{"formula": "PtPd2Si2", "sg": "P4/mbm", "xc": "OFR2", "density of states within about 0.2 eV of the Fermi level [states/eV per atom]": 0.184}
{"formula": "YScAlN3", "sg": "P3m1", "case": "+0.8% [1-100] uniaxial strain", "xc": "LAK", "energy relative to the unstrained cell [meV/atom]": 0.605, "uniaxial stress, positive in tension [GPa]": 2.016}
{"formula": "indium orthophosphate", "sg": "C2221", "xc": "SevenNet-0+D3(BJ) (machine-learned potential)", "remark": "without LO-TO splitting", "top optical phonon [cm⁻¹]": 1071}
{"formula": "TiV5", "sg": "C2/m", "xc": "GGA-PBEsol", "density of states within about 0.2 eV of the Fermi level [states/eV per atom]": 1.730}
{"formula": "LiBeAs", "sg": "P4/nmm", "case": "-1.5% biaxial strain in the (100) plane", "xc": "LDA", "volume [Å³ per atom]": 13.3, "experiment": "unstrained LiBeAs (P4/nmm): volume 14.57 Å³/atom (diffraction)"}
{"formula": "SrYInSnO6", "sg": "R3", "xc": "evGW0@r2SCAN", "calculated smallest direct gap [eV]": 4.527}
{"formula": "In2Te", "sg": "P-3m1", "xc": "r²SCAN", "volume [Å³ per atom]": 31.2}
{"formula": "ScAg2Zn", "sg": "Fm-3m", "xc": "GGA-PBEsol", "energy of formation [eV per atom]": -0.26}
{"formula": "TiSi3C4", "sg": "P3m1", "case": "at 2.5 GPa", "xc": "GGA-PBEsol", "remark": "without LO-TO splitting", "top optical phonon [cm⁻¹]": 866}
{"formula": "La2RuCu3", "sg": "R-3m", "xc": "SCAN+rVV10", "density of states within about 0.2 eV of the Fermi level [states/eV per atom]": 0.575}
{"formula": "HfTi2Mo", "sg": "Immm", "xc": "GGA-PBEsol", "transverse speed of sound in a polycrystal [km/s]": 2.560, "elastic Debye temperature [K]": 329.3}
{"formula": "PtNiCu2", "sg": "I-4m2", "xc": "r²SCAN", "resistivity from phonons at 300 K (in the basal plane) [μΩ cm]": 9.659, "resistivity from phonons at 300 K (along c) [μΩ cm]": 14.14, "electron-phonon coupling constant λ": 0.117, "electrons' mean free path at 300 K [nm]": 14.00}